Computed values

formula  symmetry  system  theory  remark  result  observed
Fe2AgGa3  No. 123  AFM, alternating (110) planes  DFT (PBEsol)  -  volume 13.2 Å³/atom  -
AgZnIn2  No. 166  biaxially strained by +1.2% in the (0001) plane  DFT (PBEsol)  doubtful  mean Fermi velocity 9.584 10⁵ m/s  -
Sn2C5Si  No. 25  -  vdW-DF2  -  volume 15.1 Å³/atom  -
TiReTe4  No. 164  -  DFT-LDA  -  density of states within about 0.4 eV of the Fermi level 0.718 states/eV per atom  -
La3Ag3Sb4  No. 220  -  r2SCAN meta-GGA  -  calculated band gap 0.68 eV  -
CS14  No. 166  at a pressure of 6 GPa  mBEEF  -  calculated smallest direct gap 2.649 eV  -
TaNbAsBi  No. 8  -  DFT (PBEsol)  -  energy of formation -0.15 eV/atom  -
C8H7NO2  No. 4  at a pressure of 1 GPa  r2SCAN+D3(BJ)  -  volume 8.6 Å³/atom  C8H7NO2 (P21) at ambient pressure: volume 9.86 Å³/atom (110 K, diffraction)
MnPd5Sb  No. 123  -  r2SCAN meta-GGA  -  lowest optical phonon at the zone centre (negative if imaginary) 95.21 cm⁻¹  -
Mg2Ga  P-62m  -  mBEEF  -  density of states within about 0.2 eV of the Fermi level 0.322 states/eV per atom  -
MgCdB4  No. 47  -  r2SCAN meta-GGA  -  reflectance at 589 nm 66.88 %; extinction coefficient at 589 nm 3.084; refractive index at 193 nm 2.704  -
TaMo3S7Te  No. 156  [11-20]–[1-100] shear strain: +6.75%  mBEEF  -  calculated band gap 0.00 eV  -
Sc2TaFe  Imm2  -  r2SCAN+rVV10  -  energy of formation 0.09 eV/atom  -
WTi2Si3  No. 38  -  r2SCAN meta-GGA  -  volume 14.3 Å³/atom  -
Pt2Si3  P63/mmc  +3% biaxial strain in the (10-10) plane  SevenNet-l3i5 (machine-learned potential)  -  energy relative to the unstrained cell 7.025 meV/atom; mean in-plane stress, positive in tension 2.736 GPa  -
CdMoF6  No. 148  biaxially strained by +1.6% in the (0001) plane  r2SCAN meta-GGA  -  lattice constant a 5.303 Å; lattice constant c 14.83 Å; density 4.445 g/cm³; mean distance to the nearest neighbour 1.994 Å; shortest distance from Mo to its first shell of neighbours 1.960 Å; longest distance from Mo to its first shell of neighbours 1.960 Å  -
Ge2S2SeTe  Pm  -  r2SCAN+D3(BJ)  -  shortest distance from Ge to its first shell of neighbours 2.358 Å; longest distance from Ge to its first shell of neighbours 2.875 Å  -
Co2CuAl4  No. 12  -  DFT (PBEsol)  -  volume 13.4 Å³/atom  -
MgHg2ZnTe4  No. 82  in the CdHg2ZnTe4 lattice  DFT (PBEsol)  -  elastic constant C33 54.13 GPa; elastic constant C44 21.25 GPa; Poisson's ratio (Hill average) 0.334; longitudinal speed of sound in a polycrystal 3.106 km/s; transverse speed of sound in a polycrystal 1.552 km/s; elastic Debye temperature 162.2 K  -
C6H6O4  No. 4  at a pressure of 1 GPa  r2SCAN+D3(BJ)-ATM  -  calculated smallest direct gap 3.594 eV  -
ZrNiGe4  No. 123  biaxially strained by +1% in the (001) plane  r2SCAN meta-GGA  -  volume 17.9 Å³/atom  -
Sc2SiSe  R-3m  -  r2SCAN meta-GGA  -  calculated band gap 0.00 eV  -
PdPtSi2  No. 99  -  r2SCAN meta-GGA  -  density 10.32 g/cm³; mean distance to the nearest neighbour 2.431 Å; lattice constant a 3.411 Å; lattice constant c 4.949 Å; mean distance from the Pt site to its 10 nearest neighbours 2.694 Å  -
AgCuSe6  No. 12  biaxially strained by -1% in the (100) plane  r2SCAN+rVV10  -  calculated band gap 0.00 eV  -
PbSnS3  No. 63  -  DFT (PBEsol)  -  volume 22.7 Å³/atom  -
chalcopyrite CuAlSe2  I-42d  +1.5% biaxial strain in the (100) plane  DD-r2SCANH  -  calculated band gap 2.29 eV  unstrained CuAlSe2 (chalcopyrite, I-42d): band gap 2.7 eV (298 K)
ReFe2Si  No. 225  -  PBEsol+DMFT  -  largest lasting moment of a d shell in the paramagnet 1.124 μB; largest instantaneous moment of a d shell 1.926 μB  -
Mg3La3NiPd2  No. 189  -  HISS+SOC  -  density of states within about 0.2 eV of the Fermi level 0.595 states/eV per atom  -
Ag4CuIn  No. 216  -  MS-PBEl  doubtful: it includes the strain energy of another functional's geometry  energy of formation 0.22 eV/atom  -
Hf2Nb2Ge3  C2/m  -  DFT (PBEsol)  -  energy of formation -0.46 eV/atom  -
Sc2FeRuCo4C2  No. 139  -  r2SCAN meta-GGA  -  volume 11.6 Å³/atom  -
Sc4AuAg2Cd  No. 166  +1% uniaxial strain parallel to [0001]  r2SCAN meta-GGA  -  volume 20.3 Å³/atom  -